Simulation summary

* Na4Al2TaNbO10 [Pm]: PBE0 total magnetic moment per atom 0.0 μ_B/atom
* (101)-oriented Er2 O6 S1 surface [C2/c, No. 15]: r²SCAN specific surface energy 0.8 J m⁻²
* Al2 Ge2 S7 [Imm2, No. 44]: r²SCAN+rVV10 density 2.91 g/cc, E_compound − E_competing phases 32 meV/atom, energy of cohesion 4.14 eV atom⁻¹
* Cu3HgZn2GaSiTe8 [P-4]: HSE06 formation energy per atom -0.4 eV atom⁻¹
* Tl3CuO2 [P41212]: r²SCAN+U mean atomic volume 23 Å^3/atom
* Au3Sn2Si3P6 [I-43m]: HSE06 theoretical band-gap energy 0.3 eV
* potassium pentaselenide [C2/m, No. 12]: r²SCAN shear modulus of elasticity 11 GPa, E-modulus 30 GPa
* zincblende cadmium selenide: r²SCAN+rVV10 mean atomic volume 28 Å^3/atom [measured: CdSe (P63mc): volume = 28.05 Å³/atom (diffraction)]
* lithium bismuth sulfide LiBiS2 [P3m1, No. 156]: r²SCAN bulk modulus B0 44 GPa
* Na2AgPS4 [Pmn21]: revTPSS theoretical band-gap energy 2.1 eV
* MoSi2 [Cccm], (011) surface: r²SCAN work function 5.0 eV [measured: MoSi2 (I4/mmm): work function = 4.73 eV]
* CuSi2P3 [Cmc21], (110) surface: r²SCAN specific surface energy 0.8 J m⁻²
* Cs1 Sb1 Te4 [P-1, No. 2], temperature: 300: Boltzmann equation in r²SCAN+rVV10 direction-averaged lattice thermal conductivity κL at 300 K from dispersion-corrected r2SCAN 0.34 W/(m K), lattice thermal conductivity along the least conductive direction at 300 K (BTE, r2SCAN) 0.21 W/(m K), anisotropy factor κ_lat(max)/κ_lat(min) at T = 300 K from the BTE with the r2SCAN meta-GGA 2.49, average phonon linewidth-to-frequency ratio at 300 K from the Boltzmann transport equation with r2SCAN 6.46 %, ratio of coherence conductivity κc to total lattice thermal conductivity κL at 300 K (BTE with the r2SCAN functional) 30.30 %
* intermetallic LiAuIn [P63/mmc, No. 194]: r²SCAN total magnetic moment per atom 0.0 μ_B/atom
* Nb5SiSb2 [Cmcm]: Meep, on r²SCAN+rVV10 contrast of the reticle's dense line/space pattern 93.8 %, mask-induced best-focus difference between two pitches 6.7 nm
* TiV6O17 [C2/m], (001) surface: r²SCAN+D4 ionization potential (IP) 9.5 eV
* intermetallic ZrTi [P-6m2, No. 187]: r²SCAN current spin polarization P (majority minus minority) -11 %, min. plasma freq. over all directions 2.57 eV, maximum directional plasma frequency ωp,max 2.83 eV, electron mean free path–resistivity product λρ_0 18.5 10⁻¹⁶ Ω m², minimum ρλ over the transport axes 17.3 10⁻¹⁶ Ω m², (ρλ)_max (worst axis) 21.4 10⁻¹⁶ Ω m²
* bismutocolumbite (bismuth niobate): r²SCANh formation energy per atom -2.3 eV atom⁻¹
* double perovskite bismuth nickel manganese oxide [P21/c, No. 14]: r²SCAN+U bulk modulus B0 144 GPa
* As1 Ni2 Sb1 [P-6m2, No. 187]: r²SCAN+rVV10 mean atomic volume 15 Å^3/atom
* bismuth triborate [C2221, No. 20]: HSE06 formation energy per atom -2.2 eV atom⁻¹
* F2 N1 Y2 [P-3m1, No. 164]: r²SCAN+D4 width of the transparency window above the lowest plasmon 0.28 eV, width of the energy window where the principal components of Re ε differ in sign 1.67 eV, CIELAB chroma C*ab 39, CIE 1976 lightness (L*) 66, CIE a* 17, color coordinate b* 36
* magnesium hafnium nitride MgHf2N3 [Pnma, No. 62]: r²SCAN polarised reflectance contrast ΔR at 555 nm 46 points
* magnesium mercury selenide Mg3HgSe4 [P-43m, No. 215], (210) facet: r²SCAN+rVV10 specific surface energy 0.8 J m⁻²